At the DFT (PBE) level, MgZn<sub>5</sub>O<sub>6</sub> (Cm) ((001) biaxial strain, ε = +0.8%) shows an a of 17.20 Å, a b-axis lattice constant of 3.320 Å, a c of 5.240 Å, a mass per unit volume of 4.963 g cm⁻³, a mean nearest-neighbour distance of 2.004 Å and a minimum distance from Zn to its nearest neighbors of 2.007 Å.

At the MACE-MPA-0 (machine-learned potential) level, FeNi<sub>7</sub> (Fm-3m) (remark: without LO-TO splitting) shows a highest optical phonon frequency at Γ of 284 1/cm.

According to HSE06@PBE, MoSSe (P-6m2) has a calculated E<sub>g</sub> of 1.20 eV. When MoSSe (P3m1) is measured, the optical gap is 1.78 eV (film, 1 layer, 0 K, photoluminescence of the neutral exciton).

According to r2SCAN meta-GGA, SnSb<sub>2</sub>Se<sub>2</sub>Te<sub>2</sub> (R-3m) ((0001) biaxial strain, ε = +0.8%) has an a of 4.292 Å, a c of 37.91 Å, a mass per unit volume of 6.388 g cm⁻³, a mean nearest-neighbour distance of 2.978 Å, a minimum distance from Sb to its nearest neighbors of 3.003 Å and a longest Sb–neighbour distance in the first coordination sphere of 3.200 Å.

At the DFT (PBE) level, IrNi3Ge2Si2 (Pm) shows an enthalpy of formation of -0.39 eV atom⁻¹.

At the DFT (PBE) level, rocksalt indium phosphide (Fm-3m) shows a B<sub>0</sub> of 74 GPa. Measurements on it find a bulk modulus of 130 GPa (6-coordinate, high-pressure phase).

At the PET-OMat-S (machine-learned potential) level, Hf2Ta3C5 (R-3m) (+0.5% uniaxial strain along [1-100]) shows a strain energy per atom of 0.385 meV atom⁻¹ and a uniaxial stress (tension positive) of 2.115 GPa.

At the r2SCAN meta-GGA level, Cs<sub>3</sub>CuCoO<sub>4</sub> (Cmcm) shows a magnetic moment per atom of 0.33 μ_B/atom.